DFT results

r2SCAN meta-GGA gives Sr3Ag2As3 (space group Immm) a cell volume per atom of 27.1 Å³ per atom. r2SCAN meta-GGA predicts that rhombohedral aluminum fluoride has a bulk elastic modulus of 47 GPa. In the lab, it shows a bulk modulus of 53.06 GPa (powder, 295 K, diamond-anvil X-ray diffraction). HSE06 hybrid DFT gives MgBiLiO4 (space group #91) a calculated Eg of 2.84 eV. r2SCAN meta-GGA predicts that Be2PtNi (space group #225) has a density of 11.21 g/cm^3, a formation energy with respect to competing phases of -31 meV atom⁻¹, a cohesive energy of 5.13 eV per atom and an electronic density of states at the Fermi level N(EF) of 0.36 per eV per atom. HSE06 hybrid DFT gives Sn4CrO11 (space group #2) a calculated smallest direct gap of 3.20 eV. HSE06 hybrid DFT predicts that a neutral O vacancy in monoclinic Li2ZrO3 (space group C2/c) has a change in net spin moment caused by a single vacancy of 0.00 μ_B. r2SCAN meta-GGA predicts that PdW2Ta(112) (space group #131) (remark: on (112), with the saddle 0.84 eV below the gas) has an activation barrier Ea for dissociative adsorption of H2O(g) calculated with the r2SCAN functional of 0.00 eV. HSE06 hybrid DFT predicts that MgY2NSe2F (space group #11) has a calculated smallest direct gap of 3.40 eV. r2SCAN meta-GGA gives H_i in ReW2Si6 (space group #12) an E_bind (single H interstitial) of -2.07 eV, a V(host + one H atom) − V(host) of 3.6 Å³ and a H-induced change in net cell magnetic moment (one atom added) of 0.00 μ_B. r2SCAN meta-GGA gives barium orthovanadate (Ba3V2O8) (space group #166) (remark: without LO-TO splitting) a highest Γ-point phonon frequency of 871 cm⁻¹. r2SCAN meta-GGA gives Zn3Cd2Ca (space group #65) a cell volume per atom of 19.9 Å³ per atom. r2SCAN meta-GGA gives Mo2OS3 (space group Cm) a cell volume per atom of 17.9 Å³ per atom.